Computed values

crystal, space group, case, method, remark, result, experimental value
CdCuRa2, Pmmm, -, r²SCAN, -, mean atomic volume 39.9 Å³ per atom, -
Cs2CdSe2O6, R-3m, -, HSE, without LO-TO splitting, highest phonon wavenumber at q = 0 (without LO–TO splitting) 830 1/cm, -
ZrHf2S6, P-31m, -, r²SCAN, without LO-TO splitting, highest phonon wavenumber at q = 0 (without LO–TO splitting) 325 1/cm, -
ReLu4Te2, I4/mcm, "wavelength: 633, thickness: 10", r2SCAN+rVV10, -, "minimum plasma frequency over polarization directions 0.88 eV; ω_p,mid/ω_p,max (principal values) 0.22; R(633 nm) 42 %; plasmonic quality factor −ε_1/ε_2 at 633 nm 0.00; CIE L* 69; a* 5", -
MoTiS5, Pmn21, -, rev-vdW-DF2, -, ρ_calc 3.85 g/cm^3, -
IrMo, P4/mmm, -, r²SCAN, -, formation energy per atom -0.32 eV/atom, -
uranyl metavanadate (UV2O8), C2/m, -, r2SCAN+rVV10, -, ρ_calc 5.55 g/cm^3; decomposition energy (negative if stable) 39 meV/atom; crystal binding energy relative to isolated atoms 6.25 eV/atom, "UV2O8 (orthorhombic, Pnma): density 4.43 g/cm³ (experimental density)"
InTl2Te2Se2, P-4m2, -, r2SCAN+rVV10, -, mean atomic volume 31.2 Å³ per atom, -
VFePb2O6, Amm2, -, r2SCAN+U, -, total magnetic moment per atom 0.00 Bohr magnetons per atom, -
AlCsS2, C2/c, -, r2SCAN+rVV10, -, total magnetic moment per atom 0.00 Bohr magnetons per atom, -
Zn2PbPI3, Pm, -, HSE, -, calculated direct band gap 2.67 eV, -
HfTiCCl2, P21/m, -, GGA-PBEsol, -, ρ_calc 5.96 g/cm^3; electronic density of states at the Fermi level N(E_F) 0.31 per eV per atom, -
RhNbO4, I41md, -, r2SCAN+rVV10, without LO-TO splitting, highest phonon wavenumber at q = 0 (without LO–TO splitting) 820 1/cm, -
Ga4In2O9, P-3c1, -, r²SCAN, -, ρ_calc 6.80 g/cm^3; decomposition energy (negative if stable) 51 meV/atom; crystal binding energy relative to isolated atoms 4.74 eV/atom, -
Pt2Ta, Immm, -, r²SCAN, -, mean atomic volume 15.8 Å³ per atom, Pt2Ta (Cmcm): volume 15.90 Å³/atom (diffraction)
ordered Ta0.5Nb0.5OI2, Cm, -, r2SCAN+rVV10, without LO-TO splitting, highest phonon wavenumber at q = 0 (without LO–TO splitting) 394 1/cm, -
Ga3K2Se4, P-6m2, -, r²SCAN, -, high-frequency relative permittivity 5.45, -
Ni2YKP2, P63/mmc, -, r²SCAN, -, formation energy per atom -0.88 eV/atom, -
FeNi2Ge, P4/mmm, -, r²SCAN, -, maximum local magnetic moment 2.84 Bohr magnetons; saturation magnetisation μ_0M_s 0.00 T; absolute spin polarisation at the Fermi level 0.0 %; FM stabilisation energy against the most favourable competing order -36.7 meV per magnetic atom, -
PbLiSb2, P4/mmm, -, r2SCAN+rVV10, -, photon-energy span of the optically clear window above the lowest-lying plasmon mode 0.00 eV; hyperbolic window width ΔE 0.55 eV; C*_ab 4; CIE L* 94; a* -3; yellowness (b*) -2, -
Pd2LiSb, Fm-3m, -, r²SCAN, -, ρ_calc 8.97 g/cm^3; crystal binding energy relative to isolated atoms 3.69 eV/atom; electronic density of states at the Fermi level N(E_F) 0.38 per eV per atom, -
magnesium silicide (Mg2Si), P63/mmc, -, r²SCAN, -, ρ_calc 2.29 g/cm^3; decomposition energy (negative if stable) 203 meV/atom; crystal binding energy relative to isolated atoms 2.70 eV/atom; electronic density of states at the Fermi level N(E_F) 0.25 per eV per atom, "Mg2Si (CaF2 type, Fm-3m): density 1.988 g/cm³"
Os2TaSc, Fm-3m, -, r²SCAN, -, total magnetic moment per atom 0.00 Bohr magnetons per atom, -
Rh2MgBaH4, P4/mmm, -, "r2SCAN+rVV10, from the Fermi surface", -, ⟨ħω_p⟩ 5.57 eV, -
KLaRhH6, Pmmm, -, r2SCAN+rVV10, -, total magnetic moment per atom 0.00 Bohr magnetons per atom, -
LiBeAs, P4/nmm, -, HSE, -, calculated band-gap energy 1.58 eV, -
Sn3Cu2Mg3, Imm2, -, r²SCAN, -, total magnetic moment per atom 0.00 Bohr magnetons per atom, -
Cs3SbO4, I-43m, -, r2SCAN+rVV10, -, mean atomic volume 24.9 Å³ per atom, -
Sr2CaCu2, R-3m, -, r2SCAN+rVV10, -, mean atomic volume 33.6 Å³ per atom, -
Cs3SbO3, P213, -, r²SCAN, -, formation energy per atom -1.65 eV/atom, -
GeICl, P21/m, "gap: HSE06, wavelength: 589, thickness: 500", "r2SCAN with independent particles and HSE06's gap, where absorption reaches 1 per μm", "by direct transitions alone, 0.05 eV above the indirect gap", photon energy at which the absorption coefficient reaches 1 μm⁻¹ 1.37 eV, -
TiCa4N4, P-1, -, "an independent-particle absorption spectrum (r2SCAN, shifted to HSE06's gap)", -, refractive-index anisotropy at 589 nm 0.080; optical constant n at 589 nm 2.52; calculated offset of the absorption edge above E_g 0.46 eV, -